Simulation summary

At the HSEsol level, a two-dimensional (2D) nanosheet of ordered GeS0.5Se0.5 shows an E_vac − E_VBM of 5.2 eV. At the PBE+D3(BJ) level, the CuSrO2 (001) surface (Cmcm, #63) (3.9 Å film) shows an E_vac − E_VBM of 4.2 eV. According to PBEsol+D3, a sheet of Ga2SSe (remark: doubtful) has an E_vac − E_VBM of 6.1 eV. Experimentally, GeS (orthorhombic (GeS-type, Pnma)) has an ionisation energy of 5.7 eV (photoemission). According to PBE, a sheet of orthorhombic GeS (Pnma) (2 layers) has an E_vac − E_VBM of 4.9 eV. At the LDA level, the (001) facet of LiGaO2 (lithium metagallate) (I4_1/amd, #141) (4.3 Å film) shows an E_vac − E_VBM of 6.1 eV. In experiments on the (110) surface of ZnTe (F-43m), the ionisation energy is 5.76 eV ((110) face). At the PBEsol level, the (110) surface of ZnTe (F-43m) (6.5 Å film) shows an E_vac − E_VBM of 5.3 eV. According to LDA, the (010) surface of HfZrO4 (P21/m) (7.2 Å film) has an E_vac − E_VBM of 6.3 eV. At the HSE06@PBE level, the AlGaO3 (0001) surface (R-3, #148) (13.4 Å film) shows an E_vac − E_VBM of 7.9 eV. According to LDA, a two-dimensional (2D) nanosheet of ordered W0.5Mo0.5Se1.5Te0.25S0.25 (remark: doubtful) has an E_vac − E_VBM of 5.3 eV. At the LDA level, the (010) surface of Cu2GeSe3 (Cc) (11.8 Å film) shows an E_vac − E_VBM of 5.0 eV. According to PBE+D3(BJ), a two-dimensional (2D) nanosheet of Sb2Te3 (diantimony tritelluride) (R-3m, #166) (1 layer) has an E_vac − E_VBM of 4.9 eV. At the PBE+D3 level, a two-dimensional (2D) nanosheet of CdCl2 (cadmium dichloride) (P-4m2, #115) (2 layers) shows an E_vac − E_VBM of 7.8 eV. At the PBE+D4 level, the (110) surface of Rb2BrI (P4/mmm) (14.2 Å film) shows an E_vac − E_VBM of 5.7 eV. According to HSE06@PBE, the HgNa2O2 (100) surface (I4/mmm, #139) (3.5 Å film) has an E_vac − E_VBM of 4.5 eV. According to HSE06, a two-dimensional (2D) nanosheet of BN (boron nitride) (P-6m2, #187) (3 layers) has an E_vac − E_VBM of 6.6 eV. According to r2SCAN, a sheet of Sb2S3 (C2/m) (2 layers) has an E_vac − E_VBM of 6.0 eV. At the PBE level, a two-dimensional (2D) nanosheet of Bi3SbSe6 (remark: doubtful) shows an E_vac − E_VBM of 5.7 eV. According to PBEsol, the (100) surface of HfO2 (Pca21) (10.4 Å film) has an E_vac − E_VBM of 7.2 eV. According to PBE, the ordered Li2S0.5Se0.5 (11-20) surface (R-3m, #166) (10.4 Å film) has an E_vac − E_VBM of 5.3 eV. According to PBEsol, the Al3As2Bi (100) surface (I-4m2, #119) (8.3 Å film) has an E_vac − E_VBM of 4.6 eV. At the PBE+D4 level, the ordered In0.5Al0.5N (11-20) surface (P3m1, #156) (8.3 Å film) shows an E_vac − E_VBM of 5.3 eV. At the PBE0@PBE level, the (110) surface of 3C-SiC (F-43m) (12.3 Å film, hydrogen-capped) shows an E_vac − E_VBM of 6.1 eV. According to PBE, the (110) surface of KNaGeF6 (F-43m) (5.9 Å film) has an E_vac − E_VBM of 8.3 eV. At the r²SCAN+D3(BJ) level, the strontium acetylide-I (110) surface (11.6 Å film) shows an E_vac − E_VBM of 4.8 eV.